{"formula": "Sc3TlC (scandium thallium carbide)", "sg": "Pm-3m, cubic", "xc": "r2SCAN", "theoretical density [g/cm3]": 6.25, "E_coh per atom [eV/atom]": 5.12, "density of states at the Fermi level [per eV per atom]": 0.06}
{"formula": "FeNi3Si2 (iron nickel silicide)", "sg": "P-3m1, trigonal", "xc": "r2SCAN", "calculated band gap [eV]": 0.00}
{"formula": "RbMnO2 (rubidium manganese oxide)", "sg": "Cmcm, orthorhombic", "xc": "r2SCAN+U+rVV10", "mean atomic volume [Å3/atom]": 14.0}
{"formula": "ZrReTc intermetallic", "sg": "Imma, orthorhombic", "xc": "r2SCAN", "mean atomic volume [Å3/atom]": 17.2}
{"formula": "BaSrO2", "sg": "R-3m", "xc": "HSEsol", "calculated band gap [eV]": 4.14}
{"formula": "ZrIr intermetallic", "sg": "Pnma, orthorhombic", "xc": "PBE", "G [GPa]": 53.3, "modulus of elasticity [GPa]": 145}
{"formula": "Rb2AgNbS4 (rubidium silver niobium sulfide)", "sg": "Fddd, orthorhombic", "xc": "the RPA on the volume (on PBEsol's orbitals)", "equilibrium volume V_0 within the random phase approximation (RPA) [Å3/atom]": 28.98, "experiment": "volume = 29.60 Å³/atom (diffraction)"}
{"formula": "OsF4", "sg": "Fdd2", "xc": "r2SCAN+rVV10", "remark": "the magnetic order is undecided", "maximum atomic magnetic moment μ_max [Bohr magnetons]": 0.92, "μ_0M_s [T]": 0.37, "lowest energy among non-FM spin configurations, referenced to FM [meV per magnetic atom]": 0.0}
{"formula": "LaTiGe", "sg": "I4/mmm", "xc": "PBE", "total magnetic moment per atom [μ_B/atom]": 0.53}
{"formula": "KBiFe2O5 (potassium bismuth iron oxide)", "sg": "P2/c, monoclinic", "xc": "r2SCAN+U", "theoretical density [g/cm3]": 5.39, "E_hull (compound itself excluded from the hull) [meV/atom]": -13}
{"formula": "K3Cr2O4F4", "sg": "C2", "xc": "r2SCAN+U", "calculated min. direct gap [eV]": 1.89}
{"formula": "RbPrSe2", "sg": "P63/mmc", "xc": "PBE", "remark": "4f moments left out", "total magnetic moment per atom [μ_B/atom]": 0.00}
{"formula": "HeCoF3", "sg": "Cmmm, orthorhombic", "xc": "r2SCAN+U", "theoretical density [g/cm3]": 3.60, "E_hull (compound itself excluded from the hull) [meV/atom]": 34}
{"formula": "Cu2CoSiS4", "sg": "I-42m, tetragonal", "xc": "r2SCAN", "theoretical density [g/cm3]": 4.04, "E_hull (compound itself excluded from the hull) [meV/atom]": -14, "E_coh per atom [eV/atom]": 4.19, "experiment": "density = 3.96 g/cm³ (tetragonal, calculated from X-ray cell)"}
{"formula": "EuTe (europium telluride)", "sg": "P63/mmc, hexagonal", "xc": "r2SCAN+D3", "formation energy [eV/atom]": -1.77, "experiment": "EuTe (rock-salt, Fm-3m): formation enthalpy = -389.9 kJ/mol (298 K)"}
{"formula": "ZrMo2O8", "sg": "P-3m1", "xc": "r2SCAN+rVV10", "total magnetic moment per atom [μ_B/atom]": 0.00}